Calculated properties

## Cu₂Ag (space group P-3m1, No. 164)
DFT-PBEsol results
cell volume per atom: 13.4 Å³ per atom

## CGeSi₆ (space group P3m1, No. 156), In at the Ge position, 1 in 4
GFN1-xTB (tight binding) results
density of states within about 0.4 eV of the Fermi energy: 0.242 states/eV per atom

## 3R-WS2 (space group R3m), sheet, 2 layers
PBE0@PBE results
remark: doubtful
ionization energy: 5.79 eV
measured: WS2 (R3m): ionisation energy 5.74 eV (film, 1 layer)

## Nb₂MoTaHfC₅ (space group Imm2, No. 44)
DFT-PBEsol results
remark: doubtful: it includes the strain energy of another functional's geometry
excess enthalpy over a mechanical mixture of Imm2 HfTa₂Nb₂C₅ and Imm2 HfMo₂Nb₂C₅: -1.728 meV atom⁻¹